Computed values

Task: estimate the r²SCAN+rVV10 result for the (10-2) surface plane of monoclinic BiScSe<sub>3</sub> [No. 11].
Answer: surface energy σ 0.5 J m-2

Q: What does PBEsol give for tetragonal Ti<sub>4</sub>Ni<sub>4</sub>Ge<sub>7</sub> [No. 139]?
A: The total magnetic moment per atom is 0.0 μB/atom.

Task: estimate the derived from r²SCAN and from the RPA on the volume (on r²SCAN's orbitals) result for Sr2ScSbO6 [P21/c].
Answer: decrease in size with the random phase approximation 0.7 %

Q: What does r2SCAN give for tetragonal ErNbSi [No. 139] (remark: 4f levels left out)?
A: The calculated band-gap energy is 0.0 eV.

Q: What does r2SCAN give for tetragonal Mn<sub>2</sub>CoSi [No. 119]?
A: The mean atomic volume is 12 Å^3/atom.

Task: estimate the r²SCAN+rVV10 result for alpha-copper metavanadate.
Answer: total magnetic moment per atom 0.0 μB/atom

Task: estimate the r2SCAN result for alpha-zirconium monosilicide.
Answer: modulus of rigidity (G) 99 GPa and Young's modulus 243 GPa

Task: estimate the G0W0@HSE06 result for monoclinic InSbS<sub>3</sub> [No. 11].
Answer: smallest direct quasiparticle gap from G0W0 on top of HSE06 2.02 eV and G0W0 offset of the lowest direct gap above the band gap (HSE06 starting point) 0.48 eV

Task: estimate the r2SCAN result for the (31-2) surface plane of monoclinic TiV<sub>5</sub> [No. 12].
Answer: workfunction 3.7 eV

Task: estimate the r2SCAN result for the (100) surface of Pr3Rh2Sn2 [Pbcm].
Answer: workfunction 3.2 eV

Task: estimate the diffusion Monte Carlo on cohesion (with LDA's fixed nodes, against r²SCAN) result for Ba6N3H2Br [C2/m].
Answer: cohesive energy correction ΔE<sub>coh</sub> from diffusion quantum Monte Carlo -0.10 eV atom⁻¹

Task: estimate the r²SCAN+rVV10 result for the (111) surface plane of cotunnite-type strontium hydride.
Answer: surface energy σ 0.7 J m-2

Task: estimate the r2SCAN result for orthorhombic Sc<sub>3</sub>OsO [No. 63].
Answer: crystal density 7.07 g/cc, formation energy with respect to competing phases 35 meV per atom, cohesive energy E<sub>c</sub> 6.14 eV atom⁻¹ and DOS at the Fermi level 0.69 per eV per atom

Q: What does a search for hops corrected in HSE06 (with a learned potential, which alone relaxed some or all structures) give for chalcopyrite magnesium silicon arsenide (ion: Mg, by: vacancy, directions: 1)?
A: The E<sub>m</sub>(V_Mg) along the lowest-barrier path (HSE06) is 0.54 eV.

Q: What does r²SCAN+U give for monoclinic GdMo<sub>2</sub>SbO<sub>9</sub> [No. 15] (remark: the magnetic order is undecided)?
A: The maximum local moment m<sub>max</sub> is 6.89 μ_B, the saturation magnetization is 0.39 T and the lowest energy among non-FM spin configurations, referenced to FM is 0.0 meV per magnetic atom.

Task: estimate the r²SCAN+rVV10 result for the (0001) surface plane of rhombohedral aluminum monosulfide [No. 160].
Answer: surface energy σ 0.1 J m-2

Task: estimate the PBEsol+DMFT at 600 K result for LiFeOF2 [C2/c].
Answer: magnetic-ion contribution to the states at the poorer edge of that gap 42 %

Task: estimate the HSE06 result for Rb2Mg3H8 [C2/m].
Answer: calculated band-gap energy 4.1 eV

Task: estimate the r2SCAN result for eta-carbide Nb<sub>3</sub>Cr<sub>3</sub>C.
Answer: mean atomic volume 14 Å^3/atom

Q: What does r²SCAN+U give for γ-sodium ferrite?
A: The mean atomic volume is 14 Å^3/atom.
Experimentally, NaFeO2 (Pna21) has a volume of 13.60 Å³/atom (diffraction).

Task: estimate the r2SCAN result for cubic BZO.
Answer: crystal density 6.18 g/cc, formation energy with respect to competing phases -52 meV per atom and cohesive energy E<sub>c</sub> 6.85 eV atom⁻¹
When it is measured, the density is 6.26 g/cm³ (cubic, theoretical (X-ray) density).

Task: estimate the rev-vdW-DF2 result for InAsSe3 [Cmc21].
Answer: mean atomic volume 25 Å^3/atom

Task: estimate the diffusion Monte Carlo on cohesion (with LDA's fixed nodes) result for orthorhombic yttrium sesquiselenide [No. 70].
Answer: atomisation energy per atom calculated with diffusion QMC 5.57 eV atom⁻¹

Task: estimate the r2SCAN result for orthorhombic titanium oxysulfate [No. 19].
Answer: mean atomic volume 13 Å^3/atom
Experiment gives TiO(SO4) (Pnma) a volume of 12.95 Å³/atom (298 K, diffraction).